As measured, Li (Im-3m) has a volume of 21.61 Å³/atom (293 K, diffraction). MEAM (force field) gives Li in Im-3m (started as bcc) a mean atomic volume of 22.0 Å^3/atom.
When unstrained ZnSe (F-43m) is measured, the volume is 22.55 Å³/atom (diffraction). PET-MAD-S 1.6 (machine-learned potential) gives zincblende ZnSe in F-43m, #216 (under biaxial strain of +2.25% in the (001) plane) a mean atomic volume of 23.2 Å^3/atom.
Experiment gives CoGa (Pm-3m) a volume of 11.98 Å³/atom (diffraction). LAK predicts that B2 CoGa has a mean atomic volume of 12.0 Å^3/atom.
PET-OMAD-S (machine-learned potential) predicts that trigonal Y3TlZn2 in P-3m1, #164 has a mean atomic volume of 23.4 Å^3/atom.
In the lab, unstrained AuSn (P63/mmc) shows a volume of 22.35 Å³/atom (diffraction). DFT (PBEsol) predicts that δ-AuSn in P6_3/mmc, #194 (under biaxial strain of +1.6% in the (11-20) plane) has a mean atomic volume of 22.8 Å^3/atom.
optB88-vdW predicts that B1 CaSe has a mean atomic volume of 26.0 Å^3/atom.
When unstrained PdTe2 (P-3m1) is measured, the volume is 23.90 Å³/atom (113 K, diffraction). DFT (PBEsol) predicts that PdTe2 in P-3m1 (-2.4% biaxial strain in the (0001) plane) has a mean atomic volume of 23.4 Å^3/atom.
DFT (PBEsol) predicts that trigonal ordered Si0.5Ge0.5 in P-3m1, #164 (under biaxial strain of +3% in the (0001) plane) has a mean atomic volume of 22.4 Å^3/atom.
PET-MAD-S 1.6 (machine-learned potential) predicts that hexagonal ordered Ta0.5Nb0.5B in P-6m2, #187 has a mean atomic volume of 14.7 Å^3/atom.
rev-vdW-DF2 predicts that cubic Li2PdSb in F-43m, #216 has a mean atomic volume of 16.4 Å^3/atom.
In the lab, unstrained Mg (P63/mmc) shows a volume of 23.79 Å³/atom (diffraction). PET-OMAD-S (machine-learned potential) gives hcp Mg (under biaxial strain of +4.5% in the (10-10) plane) a mean atomic volume of 23.8 Å^3/atom.
When unstrained SiO2 (P42/mnm) is measured, the volume is 7.76 Å³/atom (diffraction). BKS (force field) gives rutile-type SiO2 (uniaxial [110] strain of -1.2%) a mean atomic volume of 7.6 Å^3/atom.